formula, symmetry, theory, remark, enthalpy of formation [eV per atom], expt.
chalcopyrite ZnSiAs2, I-42d, r2SCAN meta-GGA, -, -0.28, formation enthalpy -92.9 kJ/mol
Na5Al3F14 (sodium aluminum fluoride), P4/mnc, GGA-PBE, -, -3.22, "formation enthalpy -7580 kJ/mol (298 K, thermochemical tables)"
hemimorphite (Zn4Si2O7(OH)2·H2O), -, vdW-DF2, -, -1.84, "formation enthalpy -3865 kJ/mol for Zn4Si2H4O10 (298.15 K, melt solution calorimetry)"
TaPt3 intermetallic, P2_1/m, "BEEF-vdW, with its ensemble's spread", -, -0.68, -
CsCl-type InPd, -, r2SCAN+D4, -, -0.58, "formation enthalpy -122.8 kJ/mol (powder, 320 K, liquid-tin solution calorimetry)"
Mn3Sn intermetallic, P6_3/mmc, BLYP, -, 0.23, -
θ-Fe3C, -, revPBE+D3, -, 0.02, "formation enthalpy 25.1 kJ/mol, or 0.065 eV/atom (298 K)"
A15 AlMo3, Pm-3n, LAK, -, -0.26, -
Zn3In2S6 (zinc indium sulfide), P3m1, BLYP, -, -0.67, -
La5Si3 (lanthanum silicide), I4/mcm, vdW-DF3-opt2, -, -0.62, -
RbAuCl4 (rubidium gold chloride), C2/c, revPBE+D3, -, -1.04, formation enthalpy -614 kJ/mol (isoperibol solution calorimetry)
CdSb (cadmium antimonide), Pbca, GGA-PBEsol, -, -0.01, formation enthalpy -15.1 kJ/mol (298 K)
Hf3Si2 (hafnium silicide), P4/mbm, r2SCAN meta-GGA, -, -0.84, -
cubic TlI, -, LAK, -, -0.81, TlI (α): formation enthalpy -29.56 kcal/mol (298 K)
WOF4, P-1, MS2, -, -2.50, "WOF4 (monoclinic, C2/m): formation enthalpy -1394.5 kJ/mol (298 K)"
BaLa2In2Se7, Pbam, r2SCAN+D3, -, -1.73, -
rhombohedral BiI3, R-3, optB86b-vdW, -, -0.45, "formation enthalpy -150 kJ/mol, or -0.389 eV/atom (298 K)"
TiAl3-type Pd3Ta, -, GGA-PBE, -, -0.49, formation enthalpy -144.4 kJ/mol (direct synthesis calorimetry at 1473 K)
half-Heusler CoTiSb, -, GGA-PBE, -, -0.65, -
alpha-PtTi, -, GGA-PBEsol, -, -0.95, -
TlBiTe2 (thallium bismuth telluride), R-3m, SCAN, -, -0.25, -
cubic ZrC, -, r2SCAN+D4, -, -1.02, "formation enthalpy -47.7 kcal/mol, or -1.03 eV/atom (298 K)"
farringtonite (Mg3P2O8), -, vdW-DF2, -, -2.82, "formation enthalpy -3780 kJ/mol (powder, 298 K, tabulated thermochemical value)"
Cu2CdSiS4, Pmn21, BLYP, -, -0.54, -
Sr2CdGe2OS6, P-421m, SCAN, -, -1.39, -
CsCuS6 (cesium copper sulfide), P-1, vdW-DF3-opt2, -, -0.38, -
NaFeO2 (sodium iron oxide), Pna2_1, vdW-DF2, -, -1.85, "formation enthalpy -698.3 kJ/mol, or -1.809 eV/atom (orthorhombic, 298 K)"
rocksalt ScN, -, BEEF-vdW, -, -1.89, "formation enthalpy -284.5 kJ/mol (single crystal, 298 K)"
CePO4, P21/c, PBE0, -, -3.20, formation enthalpy -464.6 kcal/mol (monazite)
tetragonal TiPbO3, P4mm, r2SCAN meta-GGA, -, -2.54, "formation enthalpy -1198.7 kJ/mol (macedonite, 298.15 K)"
TeI4, I4_1/amd, BLYP, it relaxed far from the starting structure, -0.12, TeI4 (phase not stated): formation enthalpy -41.1 kJ/mol (average from literature data)
TiBe12 intermetallic, I4/mmm, RPBE, -, -0.14, -